DFT results

* Zr2HfSiO8 (Pmm2), at the lattice parameters of HfZr2TiO8: DFT-PBEsol mean nearest-neighbor separation 2.004 Å, ⟨d⟩ from the Si site to its 4 NNs 1.943 Å
* 2H-TaS2, under 3 GPa pressure: optB88-vdW volume 18.7 A^3/atom; vs measured: TaS2 (P63/mmc) at ambient pressure: volume = 19.18 Å³/atom (diffraction)
* Cu3Au-type Ir3Pa, biaxially strained by -1.2% in the (001) plane: r²SCAN+SOC calculated energy band gap 0.00 eV
* Pb3CdSn2S6 (Cmmm), -0.75% biaxial strain in the (100) plane: DFT-r2SCAN strain-induced change in total energy 1.436 meV per atom, average in-plane stress (tensile positive) -1.146 GPa
* CsCl-type RuTi: DFT-PBEsol ΔHf -0.75 eV atom⁻¹; vs measured: formation enthalpy = -154 kJ/mol (calorimetry)
* rock salt PbSe, biaxially strained by +0.8% in the (001) plane: PW91 (remark: without LO-TO splitting) ω_max(Γ) 43 cm^-1; vs measured: unstrained PbSe (Fm-3m): zone-centre TO phonon = 5.4 meV, or 43.6 cm⁻¹ (far-infrared reflection)
* In2LuLaO6 (I-42m), at the lattice parameters of LaLuSc2O6: HSE03 calculated minimum direct band gap 3.797 eV
* H2O (P42nm): DFT (LDA) volume 5.2 A^3/atom; vs measured: H2O (R-3): volume = 8.32 Å³/atom (diffraction)
* Pb2HfZrO6 (I4mm): HSE06@PBE calculated minimum direct band gap 3.686 eV
* ordered PbZr0.5Ti0.5O3 (Pmm2), biaxially strained by +1% in the (001) plane: MACE-MPA-0 (machine-learned potential) strain-induced change in total energy 0.551 meV per atom, average in-plane stress (tensile positive) 0.514 GPa
* Al2InNAs2 (Imm2): PET-OMat-S (machine-learned potential) Debye temperature from elastic constants 352.0 K
* antifluorite K2O, uniaxially strained by -1.6% along [111]: DFT (LDA) calculated minimum direct band gap 3.060 eV
* ordered Rb0.25Cs0.75Br0.25I0.25Cl0.5 (P4/mmm): DFT-PBE me* 0.41 m0
* In2Ga2PSbAs2 (C2): SevenNet-0+D3(BJ) (machine-learned potential) volume 26.1 A^3/atom
* VTaO4 (Cmmm), AFM, alternating (010) planes: DFT-PBE DOS near EF (about ±0.4 eV) 0.514 states/eV per atom, largest on-site spin moment 1.741 μ_B, ΔE with respect to the FM-initialized state 28.58 meV per V atom
* B2 SiCo: DFT-r2SCAN DOS near EF (about ±0.2 eV) 0.509 states/eV per atom, DOS spin polarization near EF -65.12 %, largest on-site spin moment 0.952 μ_B
* TiAg (P4/nmm): vdW-DF2 (remark: doubtful: it includes the strain energy of another functional's geometry) ΔHf 0.10 eV atom⁻¹; vs measured: formation enthalpy = -3.199 kJ/mol (powder, direct synthesis calorimetry)
* Ir2Ca (Fd-3m), at the lattice parameters of SrIr2: SCAN DOS near EF (about ±0.2 eV) 1.102 states/eV per atom
* FeCoLa2O6 (P4/mmm): DFT-PBE volume 11.5 A^3/atom
* ordered Ta0.25Nb0.75As0.5P0.5 (Cm), biaxially strained by +1.5% in the (010) plane: DFT-PBEsol volume 16.6 A^3/atom
* ordered Hf0.25Zr0.25Ti0.5O2 (C2/m), biaxially strained by +0.5% in the (100) plane: SevenNet-0+D3(BJ) (machine-learned potential) volume 11.7 A^3/atom
* Cu4Zr3Si2 (P-62m): DFT-PBEsol theoretical density 7.129 g/cm^3, mean nearest-neighbor separation 2.490 Å, lattice constant a 6.300 Å, unit-cell parameter c 3.957 Å, ⟨d⟩ from the Si site to its 9 NNs 2.638 Å; vs measured: a = 6.372, c = 3.98 Å (diffraction)
* CaCu5-type Ni5La, biaxially strained by -1% in the (0001) plane: DFT-r2SCAN DOS near EF (about ±0.2 eV) 0.676 states/eV per atom, DOS spin polarization near EF -55.86 %, largest on-site spin moment 0.420 μ_B
* t-HfO2, sheared by +4.5% between the [100] and [001] axes: DFT-PBEsol calculated energy band gap 4.65 eV; vs measured: unstrained HfO2 (phase not stated): band gap = 5.8 eV (approximate)
* PbBaO3 (Imma), uniaxially strained by +0.5% along [100]: PET-OMAD-S (machine-learned potential) lowest optical phonon frequency at Γ (imaginary shown as negative) 61.28 cm^-1
* 8H-ZnS (P63mc), started as P63mc (form 1): PBE+D3(BJ) (remark: doubtful: it includes the strain energy of another functional's geometry) ΔHf -0.88 eV atom⁻¹; vs measured: ZnS (cubic, F-43m): formation enthalpy = -205.2 kJ/mol (298 K)
* ScTlRb2Cl6 (Fm-3m): DFT-PBEsol lattice constant a 10.87 Å, theoretical density 3.278 g/cm^3, mean nearest-neighbor separation 2.791 Å
* InTe (P-6m2): PET-MAD-S 1.6+D3(BJ) (machine-learned potential) lowest optical phonon frequency at Γ (imaginary shown as negative) 18.01 cm^-1
* NbYBa2O6 (Fm-3m): HSE06@PBE calculated energy band gap 4.82 eV; vs measured: band gap = 3.8 eV (powder, diffuse reflectance)
* AlCo2Ti (P4/mmm): DFT-PBE total magnetic moment per atom 0.25 μ_B/atom; vs measured: AlCo2Ti (L2_1, Fm-3m): saturation moment per atom = 0.177 μB
* Pt2Mo-type Ni2V (Immm), uniaxially strained by -2% along [010]: DFT-PBEsol d_max from Ni to its first coordination shell 2.527 Å, average transverse strain 0.901 %
* NiMnAs2 (P-3m1): MACE-MPA-0 (machine-learned potential) (remark: not the ground state; doubtful: it relaxed to a cell whose proportions differ from the given one's by over 8%) elastic constant C44 76.74 GPa, Poisson's ratio νH in the Hill approximation 0.244, longitudinal sound velocity vl (polycrystalline) 5.043 km/s, transverse sound velocity vt of the polycrystalline aggregate 2.934 km/s, Debye temperature from elastic constants 388.5 K